Calculations on NbSn₂S₃Te₂Se in Cm, No. 8 with rev-vdW-DF2 yield an E_form of -0.47 eV atom⁻¹.
With DD-PBE0, we obtain for C₇H₇IO₄ in P1̄, No. 2 a calculated bandgap of 4.97 eV.
With LDA (VWN), we obtain for cubic perovskite SrTaO3 in Pm-3m (+4.5% biaxial strain in the (110) plane) a density of states within about 0.2 eV of the Fermi energy of 0.245 states/eV per atom.
With GGA-PBEsol, we obtain for Ta₃VMn₄Co₈ in Pm3̄m, No. 221 (under biaxial strain of +1.5% in the (111) plane) a mean atomic volume of 12.6 Å³ per atom.
With HSE, we obtain for TiAgSi₂ in P4/nmm, No. 129 a calculated bandgap of 0.00 eV.
Calculations on BaAsBS₄ in C2/m, No. 12 with r²SCAN yield an E_form of -1.03 eV atom⁻¹.
With DFT-LDA, we obtain for FeAl in Pm3̄m, No. 221 (+1.6% (111) biaxial strain, out-of-plane dimension fixed) a density of states within about 0.2 eV of the Fermi energy of 1.197 states/eV per atom, an avg. Fermi velocity vF of 3.002 10⁵ m/s, a spin polarization near EF of -63.81 % and a maximum spin magnetic moment on a single atom of 0.661 μ_B. Experimentally, unstrained FeAl (Pm-3m) has an ordered moment of 0 μB (for Fe).
With GGA-PBEsol, we obtain for BaVAsO₆ in P312, No. 149 a hole eff. mass (directional harmonic avg.) of 1.956 mₑ.
Calculations on C₆H₇N₃O₃ in P2₁/c, No. 14 (under biaxial strain of -0.8% in the (001) plane) with HSE06+D3(BJ) (remark: doubtful) yield a hole eff. mass (directional harmonic avg.) of 5.292 mₑ.
With r²SCAN, we obtain for YIn₂Ga₂P₅ in Immm, No. 71 a theoretical density of 5.152 g/cm3, a mean NN distance of 2.620 Å, a unit cell dimension a of 3.765 Å, a b of 5.523 Å, a cell parameter along the c axis of 19.00 Å and an average P-site bond length (6 nearest neighbors) of 2.706 Å.
Calculations on Hf₃Br₂Cl₄ in P3m1, No. 156 (under biaxial strain of -2.25% in the (0001) plane) with r²SCAN+D3(BJ) (remark: doubtful: two programs disagree under rev-vdW-DF2) yield a strain energy Es of 14.03 meV per atom.
Calculations on HgSe in P4₂/mnm, No. 136 with GGA-PBEsol yield a mean atomic volume of 30.6 Å³ per atom. In the lab, HgSe (F-43m) shows a volume of 27.98 Å³/atom (diffraction).
Calculations on CdMg₇S₆Se₂ in P3m1, No. 156 (under biaxial strain of +2% in the (0001) plane) with HSE06+BSE yield a refractive index at 589 nm including excitonic effects of 2.295.
Calculations on Zr₄Ta₂SiC₄ in C2/m, No. 12 (at 2 GPa) with vdW-DF-cx yield a density of states within about 0.4 eV of the Fermi energy of 0.335 states/eV per atom.
Calculations on Sr₂In₂Se₅ in Ima2, No. 46 with BLYP (remark: doubtful: it includes the strain energy of another functional's geometry) yield an E_form of -1.17 eV atom⁻¹.
Calculations on Bi₂S₃ in P2₁/m, No. 11 with r²SCAN yield a theoretical density of 5.836 g/cm3, a mean NN distance of 2.701 Å, a unit cell dimension a of 7.371 Å, a b of 4.037 Å, a cell parameter along the c axis of 9.840 Å and a conventional unit cell angle β of 92.19 °. Experiment gives Bi2S3 (bismuthinite, Pnma) a density of 6.81 g/cm³ (mineral, from specific gravity).
With GGA-PBEsol, we obtain for Fe₂Co₅Ni in I4/mmm, No. 139 (-2% uniaxial deformation along [001]) a mean ε_trans of 0.819 %.
With MACE-MPA-0 (machine-learned potential), we obtain for Zr₃PtNiCuAl₃ in P6̄, No. 174 (remark: without LO-TO splitting) a highest optical phonon frequency at Γ of 310 cm-1.
Calculations on Ti₃Te₄ in R3̄m, No. 166 with rev-vdW-DF2 yield a density of states within about 0.2 eV of the Fermi energy of 1.185 states/eV per atom, a spin polarization near EF of 51.18 % and a maximum spin magnetic moment on a single atom of 0.894 μ_B.
Calculations on Ru₃CuGa₄ in R3̄m, No. 166 with MS-PBEl yield a density of states within about 0.2 eV of the Fermi energy of 0.257 states/eV per atom.
With r²SCAN, we obtain for hexagonal Be₃N₂ (under biaxial strain of -1.5% in the (0001) plane) a mean atomic volume of 6.6 Å³ per atom. Experimentally, unstrained Be3N2 (Ia-3) has a volume of 6.75 Å³/atom (diffraction).
With r²SCAN, we obtain for Hf₃Mn₂Pd in P4/mmm, No. 123 (under biaxial strain of +1% in the (110) plane) (remark: doubtful) a strain energy Es of 2.805 meV per atom.
With TASK, we obtain for CoAl₆Ge₂ in P6̄2c, No. 190 a density of states within about 0.4 eV of the Fermi energy of 0.369 states/eV per atom.
Calculations on Co₆InSb in P4/mmm, No. 123 with GGA-PBEsol yield a mean atomic volume of 12.4 Å³ per atom.
With PET-OMAD-S+D3(BJ) (machine-learned potential), we obtain for TiS₂Br₂ in C2/m, No. 12 (remark: without LO-TO splitting) a highest optical phonon frequency at Γ of 563 cm-1.
Calculations on C2H8FN4O4P in Cc (at 3 GPa) with r²SCAN+D3(BJ) yield a first-shell H bond distance (max.) of 1.031 Å and a dilatation ΔV/V of -11.28 %.
With r²SCAN, we obtain for Pd2ZrPb3 in Fmm2 a mean atomic volume of 22.4 Å³ per atom.
With r²SCAN+D3(BJ), we obtain for TiZr₃S₄Se₄ in P3m1, No. 156 a mean atomic volume of 23.3 Å³ per atom.
With LMBJ, we obtain for La₃Ag₃Sb₄ in I4̄3d, No. 220 an effective mass of electrons of 0.37 mₑ.
Calculations on Os₃Ge in Pm3̄m, No. 221 with MACE-MPA-0 (machine-learned potential) yield a mean atomic volume of 14.4 Å³ per atom.
Calculations on Sn₃Hf₃C₄Ge₂ in P3m1, No. 156 (at 1 GPa) with r²SCAN yield a density of states within about 0.4 eV of the Fermi energy of 0.316 states/eV per atom.
Calculations on Ni₆CoSi₇ in P4/mmm, No. 123 (at the lattice parameters of Ru₆CoSi₇) with LDA (VWN) yield a density of states within about 0.4 eV of the Fermi energy of 0.485 states/eV per atom.